DFT results

Calculations on orthorhombic CdSnO3 (cadmium tin oxide) in #29 with PBEsol yield an average volume per atom of 12.4 Å³/atom. Calculations on cubic Pt in #225 with PBEsol yield an average volume per atom of 15.0 Å³/atom. Measurements on it find a volume of 15.09 Å³/atom (diffraction). With PBE+D3(BJ), we obtain for Al2AsSb in R3m an average volume per atom of 25.9 Å³/atom. Calculations on SnGeTe2 in R-3m with PBE+D2 yield an average volume per atom of 28.3 Å³/atom. With LDA, we obtain for monoclinic HfZrNi2Si4 (hafnium zirconium nickel silicide) in #6 ((001) plane strained biaxially by -1.5%) an average volume per atom of 13.5 Å³/atom. With SevenNet-0 (machine-learned potential), we obtain for NiCo2AgAl2 in P-4m2 an average volume per atom of 15.8 Å³/atom. With PET-OMat-S (machine-learned potential), we obtain for trigonal HgZnSe2 (mercury zinc selenide) in #156 (-1.2% [1-100] uniaxial strain) an average volume per atom of 27.0 Å³/atom. With SevenNet-0 (machine-learned potential), we obtain for rhombohedral Fe3Co3S8 (iron cobalt sulfide) in #166 an average volume per atom of 14.8 Å³/atom. With PBEsol, we obtain for monoclinic Fe-Pt-Ni compound Fe4PtNi5 in #10 ((100) plane strained biaxially by -1.5%) an average volume per atom of 11.1 Å³/atom. With r²SCAN, we obtain for monoclinic Ge3Sc2Se3Te3 in #12 (at p = 1.5 GPa) an average volume per atom of 25.3 Å³/atom. Calculations on GaBNP in P3m1 (at 2 GPa) with r²SCAN+rVV10 yield an average volume per atom of 12.7 Å³/atom. Calculations on trigonal B2NP in #156 ((11-20) plane strained biaxially by -1%) with GFN1-xTB (tight binding) yield an average volume per atom of 8.8 Å³/atom. With GFN1-xTB (tight binding), we obtain for trigonal SnSi3Ge4 in #156 an average volume per atom of 24.2 Å³/atom. With MACE-MPA-0 (machine-learned potential), we obtain for wurtzite MgO in P63mc an average volume per atom of 12.1 Å³/atom. Experimentally, MgO (Fm-3m) has a volume of 9.35 Å³/atom (300 K, diffraction). With GFN1-xTB (tight binding), we obtain for B1 GeC ((001) plane strained biaxially by -3%) an average volume per atom of 10.2 Å³/atom. With PBEsol, we obtain for trigonal Zn6S5Se in #156 ((0001) plane strained biaxially by -1.5%) an average volume per atom of 19.3 Å³/atom.